DFT results

When monoclinic Pb1 S2 Te3 Zn4 (Cm, #8) (on the lattice of CdZn4S2Te3) is calculated with HSE, the theoretical E_g^dir is 2.331 eV.
When triclinic C3H6N8 (P-1, #2) is calculated with HISS, the theoretical E_g^dir is 5.878 eV.
We ran MVS on rhombohedral Hg1 S2 Te2 Zn3 (R3m, #160) and found that its theoretical E_g^dir is 0.510 eV.
When BClBrI (P21/m) (-1% biaxial strain in the (010) plane) is calculated with evGW0@r2SCAN, the theoretical E_g^dir is 6.853 eV.
When orthorhombic Al2 In1 N4 Sc1 (Cmmm, #65) (at 3 GPa) is calculated with HSE, the theoretical E_g^dir is 3.799 eV.
We ran GW (G₀W₀@r2SCAN) on orthorhombic F8 Nb1 Tl1 (Amm2, #38) and found that its theoretical E_g^dir is 5.015 eV and its median energy of optical transitions is 12.22 eV.
When cubic Cl6 Cs2 Cu1 Ir1 (Fm-3m, #225) is calculated with revTPSS, the theoretical E_g^dir is 0.529 eV.
When tetragonal Ag2 Ca1 O4 (I4_1/a, #88) is calculated with HSE, the theoretical E_g^dir is 2.556 eV.
When rhombohedral Ag2 Cl6 Cu1 P1 (R3, #146) is calculated with TM, the theoretical E_g^dir is 1.484 eV.
We ran HSE12s on triclinic C3H3N7S3 (P-1, #2) and found that its theoretical E_g^dir is 1.688 eV.
We ran sX-LDA on triclinic Cd4 S4 Se1 Zn1 (P1, #1) (-1.5% uniaxial strain along [010]) and found that its theoretical E_g^dir is 1.722 eV.
We ran PBE0 on LiNbO3-type ZnSnO3 (R3c) and found that its theoretical E_g^dir is 3.853 eV. In experiments on it, the band gap is 3.4 eV.
We ran HSE on Ba2UZnO6 (Fm-3m) (+1.5% biaxial strain in the (001) plane) and found that its theoretical E_g^dir is 3.580 eV.
We ran GGA-PBEsol on tetragonal Cl5 Na2 Tl1 (I4mm, #107) and found that its theoretical E_g^dir is 2.289 eV.
We ran HSE06+D3 on monoclinic bismuth diselenide (C2/m, #12) (-3.6% uniaxial strain along [010], other dimensions held) and found that its theoretical E_g^dir is 1.292 eV, its strain energy E_s is 8.575 meV atom⁻¹ and its axial stress under uniaxial loading (tensile positive) is -2.767 GPa.
We ran LDA on rhombohedral yttrium oxyiodide (R-3m, #166) (-2.4% biaxial strain in the (0001) plane) and found that its theoretical E_g^dir is 2.079 eV.
When AgAlTe2 (I-42d) (at 1.5 GPa) is calculated with HSE, the theoretical E_g^dir is 2.198 eV. In experiments on AgAlTe2 (I-42d) at ambient pressure, the band gap is 2.35 eV.
When orthorhombic Al1 In3 N5 Sc1 (Imm2, #44) is calculated with DSH, the theoretical E_g^dir is 1.836 eV.
When tetragonal lutetium phosphate (P4/nbm, #125) is calculated with HSE, the theoretical E_g^dir is 6.743 eV. Experimentally, LuPO4 (I41/amd) has a band gap of 8.27 eV (approximate).
We ran DD-PBE0 on A-type lanthanum oxide (+2.4% shear strain between [0001] and [1-100]) and found that its theoretical E_g^dir is 5.820 eV. Measurements on La2O3 (C-form, Ia-3) find an optical gap of 5.6 eV (film, onset of strong absorption, UV absorption edge).
When ZrPt2S6 (C2/m) (-1.5% uniaxial strain along [010], other dimensions held) is calculated with rev-vdW-DF2, the theoretical E_g^dir is 0.916 eV.
We ran HSE06+D3(BJ) on trigonal Al1 Ga7 Se6 Te2 (P3m1, #156) and found that its theoretical E_g^dir is 1.610 eV.
When tetragonal As3 Be4 Cs1 (P4/mmm, #123) (-3% uniaxial strain along [001]) is calculated with r²SCAN, the theoretical E_g^dir is 0.994 eV.
When ZnHfF6 (P-31c) is calculated with DD-RSH-CAM, the theoretical E_g^dir is 13.01 eV.
When trigonal Pb1 Se1 Te1 Zn1 (P3m1, #156) (on the lattice of ZnHgSeTe) is calculated with PBE0, the theoretical E_g^dir is 1.552 eV.
We ran M08-SO on triclinic Cu4 P3 Se4 (P-1, #2) and found that its theoretical E_g^dir is 4.118 eV.
When BeZn3Se4 (P-43m) (+3% uniaxial strain along [001]) is calculated with GGA-PBEsol, the theoretical E_g^dir is 1.748 eV.
When tetragonal Cu2 O2 Sr1 (I4_1/amd, #141) (+0.75% uniaxial strain along [110]) is calculated with LDA, the theoretical E_g^dir is 1.749 eV. Experimentally, unstrained Cu2 O2 Sr1 (I41/amd) has a band gap of 3.3 eV.
We ran rVV10 on monoclinic C10 F8 (P2_1/c, #14) (+2.4% uniaxial strain along [010], other dimensions held) and found that its theoretical E_g^dir is 2.948 eV.
When triclinic C4H5NO4Se (P-1, #2) (on the lattice of C4H5NO4S) is calculated with HSE06+D3(BJ), the theoretical E_g^dir is 4.668 eV.
When monoclinic C5H6N4O (P2_1, #4) is calculated with rVV10 (remark: doubtful: the cell isn't fully relaxed), the theoretical E_g^dir is 2.066 eV.
We ran GW (G₀W₀@r2SCAN) on Sb2Te3 (P-3m1) and found that its theoretical E_g^dir is 0.629 eV.